Relaxed structures from a DFT study of Co on Ge's site in GeTe (R3m)

They can include metastable forms and reference structures, such as a clean host or a free molecule. Learned potentials proposed many of the starting structures, and made any amorphous part.

A periodic cell (CoGe24Te25, charge -1, net moment 2 μB), relaxed in r2SCAN+rVV10 with forces of up to 0.19 eV/Å left:
50
Lattice="0 0 -10.8076 10.4285 6.0209 -3.6025 0 -12.0418 -3.6025" pbc="T T T"
Ge 8.221 -4.832 -14.572
Ge 10.389 -1.325 -14.609
Te 0.031 -9.593 -12.988
Te 2.127 -5.998 -12.968
Te 6.273 -6.022 -12.966
Te 4.207 -2.392 -12.977
Te 8.375 -2.426 -13.005
Te 6.272 1.21 -12.988
Te 8.338 4.813 -12.976
Co 0.045 -12.013 -11.748
Ge 10.359 3.516 -10.967
Ge 6.371 3.678 -11.013
Ge 4.159 -7.251 -10.895
Ge 6.297 -3.651 -10.861
Ge 2.015 -3.621 -10.909
Ge 10.416 -3.58 -10.903
Ge 4.124 0.02 -10.884
Ge 8.321 -0.023 -10.894
Te 2.097 -8.416 -9.375
Te 0.028 -4.803 -9.382
Te 4.2 -4.811 -9.371
Te 8.381 -4.793 -9.37
Te 2.135 -1.196 -9.386
Te 6.299 -1.175 -9.364
Te 4.196 2.421 -9.366
Te 8.349 2.426 -9.366
Ge 4.043 -2.382 -7.408
Ge 2.181 1.258 -7.362
Ge 2.06 -6.023 -7.312
Ge 6.208 -6.03 -7.3
Ge 8.301 -2.468 -7.306
Ge 6.233 1.203 -7.292
Ge 10.414 1.26 -7.258
Ge 8.316 4.802 -7.331
Te 0.034 -7.201 -5.768
Te 4.184 -7.215 -5.781
Te 2.09 -3.579 -5.797
Te 6.282 -3.598 -5.779
Te 4.191 0.002 -5.772
Te 8.363 0.025 -5.764
Te 6.286 3.629 -5.747
Te 0.028 0.017 -5.609
Ge 2.084 -8.484 -3.678
Ge 4.14 -4.827 -3.688
Ge 2.104 -1.23 -3.699
Ge 6.242 -1.229 -3.71
Ge 4.103 2.369 -3.701
Ge 8.313 2.368 -3.697
Te 0.038 -2.384 -2.165
Te 2.076 1.2 -2.143

A periodic cell (CoGe24Te25, charge -3), relaxed in r2SCAN+rVV10:
50
Lattice="0 0 -10.8076 10.4285 6.0209 -3.6025 0 -12.0418 -3.6025" pbc="T T T"
Ge 8.418 -4.935 -14.595
Ge 10.379 -1.277 -14.553
Te 0.027 -9.621 -12.971
Te 2.141 -6.008 -12.962
Te 4.209 -2.39 -12.964
Te 6.265 -6.044 -12.867
Te 8.384 -2.368 -12.926
Te 6.284 1.233 -12.943
Te 8.375 4.837 -12.94
Ge 2.012 -10.879 -10.993
Ge 8.28 -7.26 -11.016
Ge 4.222 -7.234 -10.978
Ge 2.001 -3.622 -10.97
Ge 10.4 -3.536 -10.959
Ge 8.281 -0.061 -10.965
Ge 6.311 3.642 -10.972
Ge 10.363 3.739 -10.995
Ge 6.304 -3.7 -10.879
Ge 4.083 0.003 -10.916
Te 0.052 -4.795 -9.382
Te 2.111 -1.189 -9.368
Te 6.295 -1.164 -9.357
Te 2.101 -8.4 -9.306
Te 4.213 -4.807 -9.32
Te 8.38 -4.77 -9.346
Te 4.203 2.424 -9.341
Te 8.33 2.43 -9.263
Co 0.054 0.032 -8.146
Ge 2.057 -6.098 -7.373
Ge 8.294 -2.479 -7.368
Ge 4.086 -2.413 -7.35
Ge 6.279 1.25 -7.378
Ge 6.197 -6.025 -7.323
Ge 10.377 1.288 -7.276
Te 0.039 -7.199 -5.757
Te 6.305 -3.58 -5.78
Te 4.21 -7.217 -5.738
Te 2.142 -3.597 -5.726
Te 4.204 0.002 -5.705
Te 8.369 0.034 -5.717
Te 6.305 3.639 -5.735
Te 0.03 0.018 -5.57
Ge 4.086 -4.839 -3.769
Ge 2.134 -1.269 -3.756
Ge 6.172 -1.194 -3.768
Ge 4.069 2.35 -3.773
Ge 2.047 -8.51 -3.712
Ge 8.312 2.358 -3.717
Te 2.093 1.206 -2.15
Te 0.058 -2.401 -2.141

A periodic cell (CoGe24Te25, net moment 3 μB), relaxed in r2SCAN+rVV10 with forces of up to 0.12 eV/Å left:
50
Lattice="0 0 -10.8076 10.4285 6.0209 -3.6025 0 -12.0418 -3.6025" pbc="T T T"
Te 10.426 -3.555 -16.627
Ge 6.469 -8.305 -14.703
Ge 10.39 -1.326 -14.635
Ge 8.229 -4.78 -14.514
Te 2.125 -6.006 -12.972
Te 6.282 -6.014 -12.999
Te 4.201 -2.403 -12.983
Te 8.376 -2.41 -13.014
Te 6.259 1.195 -12.986
Te 8.354 4.821 -12.977
Co 0.141 -11.957 -11.796
Ge 4.167 -7.248 -10.887
Ge 2.021 -3.648 -10.923
Ge 6.298 -3.641 -10.854
Ge 10.409 -3.615 -10.877
Ge 4.13 -0.003 -10.889
Ge 8.321 -0.005 -10.893
Ge 10.402 3.498 -10.913
Te 2.096 -8.41 -9.404
Te 0.023 -4.795 -9.371
Te 4.205 -4.828 -9.377
Te 8.363 -4.802 -9.357
Te 2.135 -1.237 -9.42
Te 6.295 -1.174 -9.37
Te 8.36 2.432 -9.396
Te 6.275 -8.417 -9.341
Te 4.104 2.367 -9.309
Te 10.414 6.013 -9.208
Ge 4.047 -2.382 -7.43
Ge 2.048 -6.011 -7.292
Ge 6.188 -6.032 -7.29
Ge 8.279 -2.453 -7.318
Ge 6.237 1.208 -7.282
Ge 2.262 1.305 -7.343
Ge 10.421 1.254 -7.253
Ge 8.306 4.796 -7.289
Te 0.022 -7.201 -5.777
Te 4.164 -7.222 -5.776
Te 2.1 -3.581 -5.808
Te 6.29 -3.606 -5.765
Te 4.192 -0.003 -5.8
Te 8.35 0.031 -5.77
Te 2.068 -10.845 -5.734
Ge 2.066 -8.465 -3.683
Ge 4.152 -4.834 -3.686
Ge 2.075 -1.219 -3.672
Ge 6.245 -1.244 -3.694
Ge 4.092 2.364 -3.673
Ge 8.302 2.351 -3.694
Te 0.021 -2.394 -2.158

A periodic cell (CoGe49Te50, net moment 3 μB), relaxed in r2SCAN+rVV10:
100
Lattice="10.4285 -6.0209 -7.205 0 12.0418 -7.205 10.4285 6.0209 7.205" pbc="T T T"
Ge 10.424 3.628 -10.878
Ge 8.361 7.22 -10.877
Ge 12.5 7.226 -10.881
Te 10.431 -1.197 -9.393
Te 8.344 2.415 -9.397
Te 12.508 2.423 -9.397
Te 6.262 6.028 -9.4
Te 10.434 6.026 -9.4
Te 14.59 6.022 -9.399
Te 4.175 9.636 -9.392
Te 8.346 9.635 -9.39
Te 12.506 9.64 -9.39
Te 16.687 9.64 -9.396
Ge 10.43 1.198 -7.256
Ge 8.336 4.82 -7.255
Ge 6.253 8.435 -7.253
Ge 14.605 8.436 -7.258
Ge 12.523 4.818 -7.248
Ge 10.429 8.441 -7.243
Te 10.427 -3.717 -5.903
Te 2.014 10.886 -5.885
Te 18.842 10.886 -5.883
Te 8.347 -0.014 -5.794
Te 12.515 -0.018 -5.792
Te 6.25 3.613 -5.781
Te 10.429 3.612 -5.793
Te 14.608 3.611 -5.778
Te 4.161 7.241 -5.791
Te 8.34 7.23 -5.788
Te 12.521 7.229 -5.789
Te 16.696 7.234 -5.787
Te 6.247 10.845 -5.79
Te 14.609 10.848 -5.792
Te 10.425 10.861 -5.765
Ge 10.425 -1.185 -3.656
Ge 4.17 9.635 -3.664
Ge 16.683 9.638 -3.664
Ge 6.263 -1.204 -3.648
Ge 14.593 -1.208 -3.645
Ge 4.149 2.399 -3.625
Ge 8.334 2.413 -3.645
Ge 12.524 2.415 -3.645
Ge 16.707 2.402 -3.625
Ge 2.084 6.032 -3.646
Ge 6.248 6.025 -3.647
Ge 10.425 6.023 -3.65
Ge 14.604 6.021 -3.646
Ge 18.774 6.029 -3.643
Ge 8.339 9.642 -3.641
Ge 12.516 9.641 -3.644
Ge 14.606 13.249 -3.646
Ge 6.245 13.253 -3.646
Ge 10.427 13.282 -3.616
Te 6.251 1.207 -2.185
Te 10.431 1.197 -2.184
Te 14.608 1.204 -2.18
Te 4.166 4.813 -2.182
Te 8.337 4.818 -2.187
Te 12.515 4.819 -2.19
Te 16.691 4.816 -2.183
Te 6.245 8.437 -2.19
Te 10.429 8.436 -2.19
Te 14.612 8.435 -2.185
Te 8.343 12.054 -2.183
Te 12.511 12.052 -2.184
Te 2.031 1.172 -2.138
Te 18.829 1.169 -2.134
Te 10.431 15.762 -2.11
Ge 4.167 0.002 -0.041
Ge 8.34 0.013 -0.04
Ge 12.51 0.012 -0.036
Ge 16.69 -0.002 -0.04
Ge 2.082 3.604 -0.047
Ge 6.253 3.611 -0.039
Ge 10.43 3.618 -0.038
Ge 14.6 3.615 -0.04
Ge 18.772 3.607 -0.048
Ge 4.176 7.223 -0.042
Ge 8.34 7.236 -0.045
Ge 12.513 7.234 -0.047
Ge 16.682 7.223 -0.04
Ge 6.261 10.837 -0.043
Ge 10.431 10.849 -0.046
Ge 14.593 10.844 -0.044
Ge 8.342 14.466 -0.041
Ge 12.509 14.463 -0.041
Co 10.425 18.036 0.001
Te 4.171 2.41 1.415
Te 8.345 2.421 1.424
Te 12.513 2.42 1.425
Te 16.684 2.408 1.417
Te 6.265 6.018 1.422
Te 10.428 6.027 1.413
Te 14.59 6.027 1.421
Te 8.348 9.64 1.42
Te 12.513 9.634 1.421
Te 10.425 13.249 1.418
Ge 8.346 4.823 3.563
Ge 12.514 4.824 3.562
Ge 10.426 8.426 3.564

A periodic cell (CoGe49Te50, charge -3), relaxed in r2SCAN+rVV10:
100
Lattice="10.4285 -6.0209 -7.205 0 12.0418 -7.205 10.4285 6.0209 7.205" pbc="T T T"
Ge 10.43 3.58 -10.882
Ge 8.33 7.09 -10.935
Ge 12.549 7.23 -10.829
Te 10.411 -1.164 -9.398
Te 8.32 2.47 -9.396
Te 12.511 2.475 -9.407
Te 6.24 6.065 -9.393
Te 10.41 6.055 -9.421
Te 14.61 6.066 -9.423
Te 4.124 9.666 -9.44
Te 8.318 9.657 -9.443
Te 12.511 9.69 -9.42
Te 16.71 9.689 -9.366
Ge 10.461 1.107 -7.26
Ge 8.341 4.77 -7.301
Ge 12.502 4.752 -7.298
Ge 6.247 8.409 -7.279
Ge 10.412 8.386 -7.278
Ge 14.578 8.378 -7.275
Ge 8.309 11.951 -7.306
Ge 16.719 11.907 -7.224
Ge 3.96 12.04 -7.162
Te 10.383 -3.654 -5.762
Te 12.521 0.017 -5.771
Te 8.349 0.061 -5.785
Te 6.256 3.688 -5.806
Te 10.428 3.676 -5.812
Te 14.584 3.676 -5.808
Te 4.153 7.291 -5.832
Te 8.325 7.295 -5.811
Te 12.491 7.277 -5.795
Te 16.663 7.275 -5.811
Te 1.95 10.808 -5.753
Te 6.221 10.925 -5.766
Te 10.417 10.861 -5.837
Te 14.569 10.864 -5.804
Te 18.773 10.876 -5.755
Ge 10.414 -1.388 -3.816
Ge 4.024 9.67 -3.827
Ge 16.805 9.653 -3.797
Ge 6.237 -1.299 -3.694
Ge 4.112 2.322 -3.727
Ge 8.3 2.327 -3.662
Ge 12.507 2.306 -3.704
Ge 16.716 2.343 -3.676
Ge 2.073 5.946 -3.654
Ge 6.214 6.006 -3.656
Ge 10.43 5.976 -3.666
Ge 18.797 5.982 -3.67
Ge 6.246 13.173 -3.693
Ge 14.596 13.211 -3.666
Ge 14.618 -1.227 -3.631
Ge 14.61 5.994 -3.624
Ge 8.287 9.617 -3.644
Ge 12.53 9.565 -3.633
Ge 10.417 13.217 -3.638
Te 2.017 1.192 -2.31
Te 6.22 1.25 -2.183
Te 18.781 1.234 -2.196
Te 10.405 1.265 -2.213
Te 14.606 1.339 -2.156
Te 4.169 4.871 -2.183
Te 8.313 4.892 -2.201
Te 12.506 4.885 -2.196
Te 16.714 4.889 -2.176
Te 6.219 8.495 -2.188
Te 10.411 8.482 -2.181
Te 14.617 8.49 -2.18
Te 12.52 12.102 -2.185
Te 10.424 15.679 -2.245
Te 8.387 12.09 -2.132
Ge 6.305 3.541 -0.159
Ge 12.5 -0.094 -0.116
Ge 10.435 3.52 -0.139
Ge 14.599 3.541 -0.095
Ge 18.78 3.517 -0.089
Ge 4.159 7.159 -0.068
Ge 8.303 7.205 -0.123
Ge 12.514 7.199 -0.098
Ge 16.689 7.195 -0.084
Ge 6.228 10.763 -0.1
Ge 10.389 10.796 -0.095
Ge 14.597 10.754 -0.087
Ge 12.505 14.396 -0.11
Ge 2.083 3.25 -0.023
Ge 8.32 14.421 -0.023
Co 2.406 1.284 1.332
Te 8.352 2.446 1.363
Te 12.515 2.424 1.358
Te 16.687 2.458 1.399
Te 6.255 6.103 1.413
Te 10.403 6.094 1.373
Te 14.599 6.115 1.41
Te 8.317 9.706 1.392
Te 12.504 9.701 1.417
Te 10.432 13.292 1.403
Te 4.416 2.601 1.653
Ge 12.475 4.703 3.425
Ge 10.391 8.322 3.448
Ge 8.341 4.741 3.513

A periodic cell (CoGe24Te25, net moment 3 μB), relaxed in r2SCAN+rVV10 with forces of up to 0.12 eV/Å left:
50
Lattice="0 0 -10.8076 10.4285 6.0209 -3.6025 0 -12.0418 -3.6025" pbc="T T T"
Te 8.422 -7.15 -16.676
Ge 8.301 -4.846 -14.475
Ge 6.21 -8.427 -14.444
Ge 10.371 -1.185 -14.45
Te 0.027 -9.703 -13.109
Te 4.17 -9.607 -12.954
Te 2.078 -6.009 -12.954
Te 4.17 -2.379 -12.953
Te 8.331 -2.398 -12.952
Te 6.257 1.245 -12.952
Te 10.426 1.22 -12.953
Te 6.249 -6.003 -12.938
Te 10.413 -6.002 -12.948
Ge 2.023 -10.847 -10.854
Ge 4.124 -7.245 -10.852
Ge 2.05 -3.613 -10.851
Ge 10.39 -3.598 -10.851
Ge 4.146 0.002 -10.882
Ge 8.296 0.013 -10.852
Ge 10.354 3.637 -10.874
Ge 8.311 -7.21 -10.823
Ge 6.218 -3.609 -10.845
Te 2.018 -1.112 -9.503
Te 2.075 -8.421 -9.338
Te 6.244 -8.405 -9.335
Te 4.167 -4.787 -9.34
Te 8.38 -4.784 -9.284
Te 6.238 -1.169 -9.348
Te 10.426 -1.169 -9.345
Te 8.326 2.443 -9.335
Co 10.408 -6.016 -7.306
Ge 4.123 -9.634 -7.244
Ge 2.053 -6.008 -7.246
Ge 6.224 -6.032 -7.245
Ge 4.14 -2.426 -7.246
Ge 8.305 -2.403 -7.244
Ge 6.198 1.213 -7.246
Ge 10.386 1.217 -7.239
Te 2.001 -10.853 -5.705
Te 4.179 -7.203 -5.749
Te 2.063 -3.58 -5.75
Te 6.248 -3.581 -5.743
Te 4.149 0.029 -5.735
Te 8.344 0.027 -5.736
Ge 2.054 -8.414 -3.677
Ge 4.129 -4.819 -3.652
Ge 2.049 -1.195 -3.649
Ge 6.222 -1.195 -3.643
Ge 8.293 2.427 -3.646
Te 0.019 -2.33 -2.076

A periodic cell (CoGe24Te25, charge -2, net moment 1 μB), relaxed in r2SCAN+rVV10 with forces of up to 0.13 eV/Å left:
50
Lattice="0 0 -10.8076 10.4285 6.0209 -3.6025 0 -12.0418 -3.6025" pbc="T T T"
Co 10.359 -5.9 -15.341
Ge 6.341 -8.369 -14.605
Ge 10.405 -1.276 -14.624
Ge 8.241 -4.801 -14.541
Te 0.023 -9.616 -13.021
Te 2.129 -6.026 -12.971
Te 6.297 -6.026 -12.959
Te 4.207 -2.414 -12.979
Te 8.388 -2.424 -13.017
Te 6.283 1.191 -12.966
Te 8.345 4.795 -12.979
Ge 2.12 -10.803 -10.969
Ge 8.326 -7.22 -10.969
Ge 4.173 -7.255 -10.895
Ge 6.3 -3.652 -10.883
Ge 2.02 -3.616 -10.909
Ge 10.403 -3.591 -10.912
Ge 4.119 0.008 -10.865
Ge 8.313 0.019 -10.881
Ge 10.358 3.726 -10.948
Te 2.121 -8.425 -9.381
Te 0.037 -4.821 -9.396
Te 4.214 -4.823 -9.374
Te 8.381 -4.797 -9.385
Te 2.103 -1.198 -9.357
Te 6.302 -1.182 -9.364
Te 4.193 2.394 -9.348
Te 8.324 2.41 -9.334
Ge 4.038 -2.386 -7.377
Ge 6.212 -6.057 -7.291
Ge 2.042 -6.008 -7.312
Ge 8.316 -2.456 -7.296
Ge 6.234 1.231 -7.337
Ge 10.395 1.254 -7.264
Te 0.041 -7.204 -5.768
Te 4.191 -7.243 -5.785
Te 2.128 -3.613 -5.762
Te 6.315 -3.62 -5.754
Te 4.184 -0.02 -5.772
Te 8.362 0.005 -5.753
Te 6.296 3.614 -5.75
Te 0.032 -0.016 -5.579
Ge 2.06 -8.492 -3.694
Ge 4.105 -4.805 -3.728
Ge 2.104 -1.229 -3.701
Ge 6.21 -1.234 -3.727
Ge 4.12 2.366 -3.733
Ge 8.311 2.368 -3.681
Te 0.044 -2.408 -2.175
Te 2.096 1.2 -2.167

A periodic cell (CoGe24Te25, net moment 3 μB), relaxed in HSE06:
50
Lattice="0 0 -10.8076 10.4285 6.0209 -3.6025 0 -12.0418 -3.6025" pbc="T T T"
Ge 8.344 -4.864 -14.456
Ge 10.411 -1.186 -14.454
Te 0.048 -9.657 -13.061
Te 2.134 -6.031 -12.967
Te 8.381 -2.414 -12.959
Te 6.3 1.211 -12.96
Te 8.408 4.845 -13.022
Te 6.294 -6.021 -12.946
Te 4.231 -2.412 -12.941
Ge 2.076 -3.601 -10.861
Ge 4.169 -0.01 -10.879
Ge 8.332 -0.005 -10.868
Ge 10.395 3.614 -10.86
Ge 4.172 -7.253 -10.848
Ge 6.236 -3.61 -10.843
Ge 6.258 3.598 -10.842
Te 2.053 -1.138 -9.493
Te 0.04 -4.809 -9.358
Te 4.2 -4.797 -9.35
Te 6.277 -1.176 -9.367
Te 2.129 -8.429 -9.342
Te 8.468 -4.844 -9.292
Te 4.215 2.423 -9.349
Te 8.376 2.411 -9.347
Ge 2.084 1.196 -7.255
Ge 6.235 1.214 -7.25
Ge 8.349 4.812 -7.253
Ge 0.012 -9.631 -7.239
Ge 2.081 -6.025 -7.241
Ge 6.25 -6.043 -7.245
Co 10.373 -5.997 -7.212
Ge 4.188 -2.446 -7.239
Ge 8.352 -2.415 -7.249
Te 4.209 -7.216 -5.758
Te 2.111 -3.603 -5.752
Te 6.292 -3.594 -5.754
Te 0.04 0 -5.752
Te 0.038 -7.207 -5.747
Te 4.204 0.018 -5.747
Te 8.385 0.006 -5.741
Te 6.294 3.626 -5.748
Ge 2.079 -8.426 -3.67
Ge 4.17 -4.838 -3.659
Ge 4.159 2.392 -3.671
Ge 0.007 -4.821 -3.627
Ge 2.097 -1.219 -3.648
Ge 6.271 -1.221 -3.638
Ge 8.326 2.4 -3.642
Te 0.054 -2.357 -2.127
Te 2.088 1.186 -2.149

A periodic cell (CoGe24Te25, charge -1, net moment 2 μB), relaxed in HSE06:
50
Lattice="0 0 -10.8076 10.4285 6.0209 -3.6025 0 -12.0418 -3.6025" pbc="T T T"
Co 10.421 -6.023 -17.977
Ge 8.32 -4.865 -14.492
Ge 10.401 -1.215 -14.485
Te 0.035 -9.678 -13.042
Te 2.112 -6.02 -12.964
Te 6.267 -6.016 -12.965
Te 4.193 -2.402 -12.955
Te 8.353 -2.42 -12.981
Te 6.267 1.207 -12.958
Te 8.425 4.859 -13.034
Ge 4.162 -7.264 -10.853
Ge 10.414 -3.625 -10.856
Ge 8.334 -0.007 -10.866
Ge 6.255 3.606 -10.862
Ge 10.377 3.61 -10.891
Ge 2.092 -3.584 -10.825
Ge 6.281 -3.636 -10.815
Ge 4.154 -0.045 -10.845
Te 2.102 -8.432 -9.358
Te 0.021 -4.819 -9.363
Te 2.062 -1.155 -9.442
Te 6.278 -1.187 -9.36
Te 4.198 2.422 -9.358
Te 8.355 2.409 -9.361
Te 4.197 -4.813 -9.345
Te 8.417 -4.834 -9.327
Ge 2.067 -6.023 -7.252
Ge 4.153 -2.436 -7.282
Ge 2.066 1.191 -7.275
Ge 6.256 -6.065 -7.216
Ge 8.375 -2.425 -7.223
Ge 6.222 1.211 -7.248
Ge 10.426 1.233 -7.213
Ge 8.348 4.816 -7.249
Te 0.018 -7.214 -5.752
Te 4.181 -7.224 -5.754
Te 2.084 -3.6 -5.776
Te 6.269 -3.597 -5.76
Te 0.011 0 -5.775
Te 4.179 0.009 -5.758
Te 8.365 0.011 -5.742
Te 6.278 3.625 -5.744
Ge 4.162 -4.825 -3.661
Ge 2.073 -1.217 -3.652
Ge 6.247 -1.223 -3.651
Ge 2.041 -8.429 -3.641
Ge 4.122 2.373 -3.643
Ge 8.307 2.422 -3.616
Te 0.026 -2.341 -2.122
Te 2.031 1.167 -2.133

A periodic cell (CoGe24Te25, charge -2, net moment 1 μB), relaxed in HSE06:
50
Lattice="0 0 -10.8076 10.4285 6.0209 -3.6025 0 -12.0418 -3.6025" pbc="T T T"
Te 10.402 -3.52 -16.574
Te 8.287 -7.245 -16.506
Ge 10.407 -1.303 -14.591
Ge 8.341 -4.867 -14.507
Te 2.103 -6.02 -12.989
Te 4.179 -2.4 -12.999
Te 8.357 -2.398 -12.999
Te 6.246 1.211 -12.98
Te 6.219 -6.05 -12.935
Te 10.335 -6.059 -12.814
Ge 4.172 -0.01 -10.95
Ge 6.404 3.681 -10.993
Ge 4.215 -7.243 -10.902
Ge 6.297 -3.656 -10.863
Ge 2.052 -3.629 -10.902
Ge 10.42 -3.632 -10.888
Ge 8.318 -0.005 -10.893
Te 2.079 -8.439 -9.395
Te 0.01 -4.778 -9.368
Te 4.184 -4.829 -9.377
Te 8.336 -4.81 -9.377
Te 2.183 -1.242 -9.434
Te 6.258 -1.181 -9.394
Te 10.42 -1.198 -9.391
Te 6.258 -8.422 -9.324
Te 4.093 2.355 -9.307
Te 8.299 2.401 -9.323
Co 0.203 0.053 -8.307
Ge 4.079 -2.365 -7.392
Ge 2.303 1.298 -7.351
Ge 8.354 4.813 -7.357
Ge 2.044 -6.012 -7.285
Ge 6.208 -6.037 -7.257
Ge 0.004 -2.415 -7.342
Ge 8.291 -2.436 -7.284
Ge 6.311 1.285 -7.344
Ge 10.423 1.27 -7.275
Te 4.148 -7.232 -5.769
Te 2.083 -3.589 -5.804
Te 6.254 -3.599 -5.774
Te 4.175 0.007 -5.796
Te 8.334 0.039 -5.773
Ge 2.061 -8.459 -3.671
Ge 4.165 -4.848 -3.682
Ge 2.091 -1.2 -3.703
Ge 6.271 -1.225 -3.693
Ge 4.128 2.377 -3.717
Ge 8.313 2.387 -3.686
Te 0.007 -2.41 -2.185
Te 2.074 1.196 -2.161

A periodic cell (CoGe24Te25, charge -3), relaxed in HSE06 with forces of up to 0.12 eV/Å left:
50
Lattice="0 0 -10.8076 10.4285 6.0209 -3.6025 0 -12.0418 -3.6025" pbc="T T T"
Ge 8.33 -4.84 -14.18
Te 1.982 -6.11 -12.85
Te 6.19 -6.069 -12.895
Te 4.045 -2.442 -12.859
Te 8.291 -2.406 -12.87
Te 10.396 1.162 -12.865
Te 0.011 -9.79 -12.848
Te 6.15 1.201 -12.79
Te 8.399 4.725 -12.771
Ge 0.025 -7.426 -11.204
Ge 8.557 0.049 -11.062
Ge 6.446 3.643 -11.09
Ge 2.272 -3.657 -10.992
Ge 6.296 -3.649 -10.986
Ge 4.36 -0.009 -11.024
Ge 4.184 -7.341 -10.905
Te 8.351 -4.85 -9.521
Te 2.071 -8.459 -9.358
Te 4.181 -4.857 -9.354
Te 6.182 -1.264 -9.326
Te 8.275 2.319 -9.288
Te 10.385 5.937 -9.265
Te 2.017 -1.287 -9.212
Te 4.099 2.333 -9.233
Ge 4.144 -2.309 -7.701
Ge 0.131 -2.411 -7.482
Ge 0.09 -9.669 -7.412
Ge 2.208 1.159 -7.41
Ge 6.336 1.315 -7.422
Ge 8.372 4.716 -7.409
Ge 2.063 -6.114 -7.281
Ge 6.716 -5.775 -7.248
Ge 8.365 -2.983 -7.191
Te 2.021 -10.852 -5.766
Te 0.012 -7.309 -5.809
Te 6.246 3.565 -5.755
Te 10.329 3.501 -5.722
Te 4.135 -7.258 -5.619
Co 8.063 -4.782 -5.622
Te 2.011 -3.715 -5.585
Te 4.115 -0.062 -5.64
Te 8.235 -0.128 -5.606
Te 5.986 -3.544 -5.425
Ge 8.511 2.263 -3.962
Ge 2.271 -8.36 -3.867
Ge 0.114 -4.75 -3.802
Ge 2.23 -1.152 -3.823
Ge 6.392 -1.197 -3.792
Ge 4.206 -4.83 -3.738
Ge 4.075 2.308 -3.696

A periodic cell (CoGe24Te25, charge -2, net moment 1 μB), relaxed in HSE06 with forces of up to 0.14 eV/Å left:
50
Lattice="0 0 -10.8076 10.4285 6.0209 -3.6025 0 -12.0418 -3.6025" pbc="T T T"
Te 8.3 -7.244 -16.53
Ge 10.381 -1.337 -14.593
Ge 8.214 -4.824 -14.516
Te 0.006 -9.541 -12.993
Te 2.134 -6.009 -12.977
Te 6.269 -6.04 -12.961
Te 4.198 -2.374 -12.976
Te 8.367 -2.392 -12.987
Te 6.288 1.2 -12.982
Te 4.173 -9.625 -12.923
Co 0.015 -11.974 -11.862
Ge 6.357 3.654 -11.002
Ge 4.172 -7.286 -10.883
Ge 2.04 -3.607 -10.869
Ge 10.4 -3.615 -10.916
Ge 8.324 -0.054 -10.911
Ge 4.121 -0.006 -10.879
Ge 10.38 3.437 -10.88
Ge 6.282 -3.657 -10.839
Te 2.114 -8.419 -9.368
Te 0.02 -4.78 -9.35
Te 8.373 -4.782 -9.387
Te 2.136 -1.214 -9.398
Te 6.28 -1.175 -9.384
Te 4.201 -4.806 -9.347
Te 8.347 2.404 -9.346
Ge 4.054 -2.404 -7.404
Ge 8.358 4.808 -7.365
Ge 2.075 -6.068 -7.3
Ge 6.236 -6.045 -7.26
Ge 8.307 -2.446 -7.3
Ge 2.174 1.239 -7.319
Ge 6.221 1.215 -7.26
Ge 10.406 1.238 -7.24
Te 0.044 -7.227 -5.786
Te 4.195 -7.202 -5.763
Te 2.115 -3.612 -5.793
Te 6.288 -3.607 -5.781
Te 4.2 0.016 -5.752
Te 6.301 3.636 -5.763
Te 8.363 0.032 -5.749
Te 0.024 0.01 -5.645
Ge 2.077 -8.457 -3.663
Ge 4.149 -4.847 -3.682
Ge 2.082 -1.24 -3.69
Ge 6.213 -1.215 -3.699
Ge 4.115 2.364 -3.706
Ge 8.323 2.382 -3.662
Te 0.044 -2.408 -2.176
Te 2.091 1.203 -2.183

A periodic cell (CoGe24Te25, charge +1), relaxed in HSE06:
50
Lattice="0 0 -10.8076 10.4285 6.0209 -3.6025 0 -12.0418 -3.6025" pbc="T T T"
Ge 8.352 -4.849 -14.439
Ge 10.388 -1.185 -14.407
Te 0.023 -9.909 -13.238
Te 8.594 4.959 -13.169
Te 2.101 -6.071 -12.97
Te 6.303 1.225 -12.961
Te 6.293 -6.019 -12.934
Te 4.233 -2.418 -12.91
Te 8.367 -2.408 -12.912
Ge 2.026 -3.608 -10.879
Ge 6.159 -3.581 -10.851
Ge 4.127 0.013 -10.891
Ge 8.289 -0.001 -10.858
Ge 4.148 -7.255 -10.834
Ge 10.395 -3.621 -10.818
Ge 6.265 3.612 -10.813
Ge 10.406 3.629 -10.838
Te 1.861 -1.053 -9.633
Te 0.016 -4.822 -9.363
Te 6.227 -1.17 -9.367
Te 2.122 -8.438 -9.307
Te 4.179 -4.773 -9.332
Te 4.221 2.437 -9.344
Te 8.367 2.433 -9.329
Te 8.522 -4.911 -9.202
Ge 6.257 -6.02 -7.277
Ge 8.322 -2.471 -7.278
Ge 8.305 4.79 -7.258
Ge 2.081 -6.011 -7.216
Ge 4.17 -2.463 -7.204
Ge 10.411 1.107 -7.243
Ge 2.07 1.194 -7.234
Ge 6.223 1.196 -7.231
Te 4.214 -7.204 -5.756
Te 6.266 -3.601 -5.759
Te 0.024 -7.17 -5.708
Te 2.1 -3.594 -5.708
Te 0.03 0.01 -5.718
Te 4.183 0.028 -5.708
Te 8.391 -0.021 -5.729
Te 6.264 3.616 -5.732
Co 10.405 6.003 -3.91
Ge 2.076 -8.479 -3.687
Ge 4.145 -4.867 -3.653
Ge 4.156 2.393 -3.668
Ge 8.346 2.401 -3.676
Ge 2.064 -1.233 -3.617
Ge 6.266 -1.217 -3.613
Te 2.033 1.169 -2.123
Te 0.012 -2.217 -2.004
